DFT results

Bi₂Sn₂O₇(100) [P4₁2₁2] / DFT-r2SCAN / surface energy 1.0 J/m2
Ga9As8N [P1], interstitial H / the study of a defect (r2SCAN, against HSE06's band edges) / defect's formation energy in mid-gap, under the growth that favours it 0.29 eV
Ti6Nb2C7 [P4332] / DFT-r2SCAN / bulk modulus 235 GPa
Sn4TeBr6 [R3] / r2SCAN+rVV10 / calculated least direct gap 1.89 eV
MnHg₈P₁₄S [Cm] / r2SCAN+rVV10 / formation energy 0.0 eV/atom
Hf₃N₄ [C2/m] / r2SCAN+rVV10 / mean surface energy of the equilibrium shape 1.64 J/m² / share of the equilibrium shape on its main form of face 48 % / flatness of the equilibrium shape 1.12 / elongation of the equilibrium shape 1.12 / sphericity of the equilibrium shape 0.85 / formation energy of a 5 nm particle -1.747 eV per atom
Ba₂BiAlO₆ [R3̄m] / DFT-r2SCAN / depth of the self-trapped electron's level 1.19 eV / electron self-trapping energy 0.27 eV
Nd₂MgSiO₆ [P2₁/c] / DFT-HSE06 (remark: 4f levels left out) / calculated least direct gap 5.42 eV / calculated band gap with spin-orbit coupling 5.32 eV
MgNi [Cmcm] / DFT-r2SCAN / calculated band gap 0.0 eV
ZrRe12Tc12Ge4 [I-43m] / DFT-r2SCAN / shear modulus 59 GPa / Young's modulus 166 GPa
Ni₅PtN₂ [Cmmm] / DFT-r2SCAN / density 10.53 g/cm³ / energy above competing phases 75 meV/atom / cohesive energy 4.79 eV/atom / states at Fermi level 0.92 per eV per atom
Co₂GaAl(110) [Fm3̄m] / RPBE / adsorption energy of C by RPBE 1.82 eV
Cu₂₁Mn₃Si₃O₁₂(PO₄)₅ [P1] / DFT-r2SCAN / bulk modulus 72 GPa
Al₃AsS₃(130) [Cmc2₁] / DFT-r2SCAN / surface energy 0.6 J/m2
Pr₉In₂As₈ [R3̄m] / r2SCAN+rVV10 / bulk modulus 72 GPa
LuVO4 [Cmcm] / DFT-r2SCAN / bulk modulus 81 GPa [measured: LuVO4 (I41/amd): bulk modulus 147 GPa (powder, high-pressure X-ray diffraction in methanol-ethanol)]
TiSi2N4 [P-3m1], neutral N vacancy, N-rich / DFT-r2SCAN / formation energy 3.2 eV
Na4Hf3Ti9N16 [P1] / DFT-r2SCAN / density 6.11 g/cm³ / energy above competing phases 43 meV/atom / cohesive energy 6.06 eV/atom / states at Fermi level 0.24 per eV per atom
V6NiGe [Pm-3] / DFT-PBEsol / density 7.17 g/cm³ / energy above competing phases 37 meV/atom / states at Fermi level 1.78 per eV per atom
PbThO₃(001) [P4/nmm] / DFT-r2SCAN / semilocal ionisation energy 4.77 eV / semilocal electron affinity 2.15 eV
orthorhombic Gd₂Si₂O₇ [Pnma] / HSE06, on the structure from r2SCAN / electronic permittivity 3.07
Lu3Zr4Pd4 [I4/mmm] / DFT-r2SCAN / magnetic moment 0.0 μB/atom
Li18Cd11Sn9AsHS39 [P1], neutral Cd vacancy, Cd-rich / DFT-r2SCAN / formation energy 0.5 eV
Ba₂AgP [R3̄m] / a fit to the RPA's screening (on r2SCAN's bands) / inverse range of the screening 1.09 Å⁻¹